First-principles data

Crystal, Space group, System, Method, Remark, Theoretical bandgap [eV], experimental value
3R-AgInO2, -, -, r2SCAN50, -, 4.69, "band gap 2.05 eV (3-layer polytype, powder, diffuse reflectance)"
MgCuAgZn6, Cm, "+1.5% (010) biaxial strain, out-of-plane dimension fixed", HSE06, -, 0.00, -
Be3Hg3SeTe5, P3m1, -, WC, -, 0.00, -
NdAgIn3, I4mm, -, HSE06, -, 0.00, -
La4NiO8, Cmmm, -, evGW0@r2SCAN, -, 2.76, -
ZrCr6Ge6, P6/mmm, "uniaxial [0001] strain of -2.25%, laterally clamped", r2SCAN, -, 0.00, -
ordered InTa0.5Nb0.5O4, P2, -1.2% isotropic strain within the (010) plane, HSE06@PBE, -, 5.34, -
Mg2CuAl, P63/mmc, -, HSE12, -, 0.00, -
BaLiBi, P6_3/mmc, -, QSGW, -, 1.15, -
ordered Cd0.25Zn0.75Se0.25Te0.75, Amm2, -, LDA, doubtful: the gap is so narrow that the bands may be crossed or inverted, 0.09, -
SnSb2Te4, R-3m, uniaxial strain ∥ [1-100]: -0.75%, GW (G0W0 from r2SCAN), -, 0.44, -
Cu2SnTe3, Imm2, "+1.5% (010) biaxial strain, out-of-plane dimension fixed", HISS, doubtful, 0.50, -